Q: What does HSE12s+SOC give for Ir4 Mg1 Sc1 in F-43m (+1% [111] uniaxial strain)?
A: The calculated band-gap energy is 0.00 eV.

Q: What does DFT (PBEsol) give for AgHg2GaS2Se2 in Cm?
A: The calculated band-gap energy is 0.00 eV.

Task: estimate the HISS result for Pt2AgIn4 in R-3m (on the lattice of Ni2AgIn4).
Answer: calculated band-gap energy 0.00 eV

Task: estimate the HSE06+D3(BJ) result for F2 O6 P2 Pb1 in P-3.
Answer: calculated band-gap energy 4.34 eV

Task: estimate the DFT (PBEsol) result for alpha-AgGaO2 in R-3m (-0.8% uniaxial strain along [0001]).
Answer: calculated band-gap energy 0.69 eV
As measured, unstrained AgGaO2 (R-3m) has an optical gap of 2.38 eV (optical onset).

Task: estimate the HSE06+D3 result for ZrS2I2 in P-1 (+1.5% biaxial strain in the (001) plane).
Answer: calculated band-gap energy 2.14 eV

Task: estimate the DFT (PBEsol) result for Ag1 Pd5 in P4/mmm.
Answer: calculated band-gap energy 0.00 eV

Task: estimate the OFR2 result for 1T-NbS2 in P-3m1 (+2.4% [1-100] uniaxial strain, lateral dimensions fixed).
Answer: calculated band-gap energy 0.00 eV
In experiments on unstrained NbS2 (phase not stated), the band gap is 0 eV (a metal, no gap).

Task: estimate the DFT (PBEsol) result for Pb1 Se2 in Fm-3m.
Answer: calculated band-gap energy 0.00 eV

Q: What does GW (G0W0 from r2SCAN) give for BeCd3S4 in P-43m?
A: The calculated band-gap energy is 2.94 eV.

Task: estimate the r2SCAN meta-GGA result for F2 O2 Pd1 in P-1 (+0.8% biaxial strain parallel to (100)).
Answer: calculated band-gap energy 1.13 eV

Q: What does B1WC give for B1 Ga1 N2 in P-4m2?
A: The calculated band-gap energy is 4.32 eV.